DFT results

monoclinic LiVO3 in C2/c by DFT (PBEsol) -> density 3.03 g/cm³, energy above competing phases 6 meV/atom [expt.: density 3.005 g/cm³ (single crystal, Archimedes)]
chalcopyrite In$_{0.5}$Ga$_{0.5}$As, neutral $\mathrm{V_{Ga}}$ defect by r2SCAN+rVV10 -> change of the net moment by a vacancy 0.00 μB
Li$_{3}$TaPd$_{3}$S$_{4}$ in P$\bar{4}$3m, cubic by HSE06 hybrid DFT -> calculated least direct gap 1.68 eV
(211) Sr$_{3}$Zn$_{3}$Te$_{2}$O$_{12}$ surface in Ia$\bar{3}$d, cubic by r2SCAN+rVV10 (remark: may be polar) -> surface energy 1.6 J/m²
Ga$_{38}$As$_{33}$ in P31m, trigonal by r2SCAN+rVV10 -> formation energy -0.3 eV per atom
perovskite BaZrS3 in Pnma by HSE06 hybrid DFT -> calculated least direct gap 1.80 eV [expt.: band gap 1.81 eV (distorted perovskite, ceramic, 300 K, photoluminescence)]
PdZrTe$_{2}$ in R$\bar{3}$m, rhombohedral by r2SCAN meta-GGA -> volume 25 Å³ per atom
zinc gallium oxide spinel by r2SCAN+rVV10 -> formation energy -2.1 eV per atom
Ca$_{2}$ZnAl in Pmc2$_{1}$, orthorhombic by r2SCAN meta-GGA -> net magnetic moment 0.0 μB per atom
(111) ScSb$_{5}$O$_{14}$ surface in P$\bar{1}$, triclinic, on: cation by r2SCAN meta-GGA (remark: with the H2O split) -> adsorption energy of H2O on a metal or metalloid ion -3.22 eV
PdTa$_{2}$O$_{7}$ in C2/c, monoclinic by r2SCAN meta-GGA -> calculated least direct gap 1.06 eV
Li$_{3}$In$_{3}$Ga$_{2}$Nb$_{4}$O$_{8}$ in P$\bar{3}$, trigonal by r2SCAN meta-GGA -> density 6.34 g/cm³, cohesive energy 5.27 eV/atom, states at Fermi level 0.10 per eV per atom